(001) orthorhombic Sc5Te2 surface (Cmcm, #63); r2SCAN meta-GGA; WF 3.26 eV
ScF3 (P6/mmm); r²SCAN+rVV10; volume 17.7 Å3/atom; vs experiment: volume 17.69 Å³/atom (305 K, diffraction)